Task: estimate the PET-OMat-S (machine-learned potential) result for V2SiGe (Pmc21).
Answer: compression modulus 158 GPa

Task: estimate the PET-OMat-S (machine-learned potential) result for the yttrium germanide Y3Ge7 (Cmmm) ((001)-plane biaxial strain: +1.2%).
Answer: E_strained − E_unstrained 2.253 meV/atom and mean in-plane stress (negative in compression) 1.406 GPa

Q: What does hybrid DFT (HSE06) give for the potassium strontium phosphide KSrP (P4/nmm)?
A: The calculated smallest valence-to-conduction band gap at the same k-point is 1.869 eV, the m_h* (harmonic average over directions) is 0.929 m0 and the median of the energy distribution of optical transitions is 4.432 eV.

Task: estimate the hybrid DFT (HSE06) result for the strontium calcium nitride SrCaN4 (C2) (external pressure of 4 GPa).
Answer: calculated E_g 0.00 eV

Q: What does DFT-PBEsol give for the Ca-Sn-Bi compound CaSn2Bi2 (R-3m)?
A: The enthalpy of formation is -0.30 eV per atom.

Q: What does hybrid DFT (HSE06) give for the Mg-Ru-In compound Mg3Ru2In2 (R-3m)?
A: The enthalpy of formation is -0.17 eV per atom.

Q: What does DFT (r2SCAN) give for the lead tin zinc telluride Pb2SnZnTe4 (P4/mmm) (external pressure of 4 GPa)?
A: The volume strain ε_V is -7.650 %.

Task: estimate the DFT (LDA) result for the hafnium gallium nitride Hf6GaN (R-3).
Answer: D(E) averaged from about 0.2 eV below to about 0.2 eV above E_F 0.784 states/eV per atom

Q: What does DFT (r2SCAN) give for the indium niobium oxide InNbO4 (P2/c)?
A: The smallest first-neighbour distance of indium is 2.120 Å and the longest In bond length in the first coordination shell is 2.247 Å.

Task: estimate the rVV10 result for C4H6N6S3 (C2/c) (remark: doubtful).
Answer: average electron effective mass 5.91 m0

Task: estimate the MS2 result for LaY2O4I (P4/mmm).
Answer: enthalpy of formation -3.34 eV per atom

Task: estimate the DFT (r2SCAN) result for the zinc indium selenide Zn3In2Se6 (R3).
Answer: m_h* (harmonic average over directions) 0.391 m0

Q: What does DFT-PBEsol give for ZrNb5Ir2 (P-4m2)?
A: The D(E) averaged from about 0.2 eV below to about 0.2 eV above E_F is 0.641 states/eV per atom.

Task: estimate the hybrid DFT (HSE06) result for delafossite AgAlO2 (R-3m) (uniaxial [11-20] strain of +1.5%, laterally clamped).
Answer: calculated E_g 2.85 eV
Experimentally, unstrained AgAlO2 (3-layer polytype, R-3m) has a band gap of 3.2 eV (powder, diffuse reflectance).

Q: What does rVV10 give for Ba2Ge2AsP3 (C2) (+1.6% uniaxial strain along [001])?
A: The calculated smallest valence-to-conduction band gap at the same k-point is 0.774 eV.

Q: What does MACE-MPA-0 (machine-learned potential) give for the Ag-Co-Ni compound AgCo4Ni3 (P3m1) ((0001)-plane biaxial strain: -0.75%)?
A: The cell volume per atom is 11.7 Å^3/atom.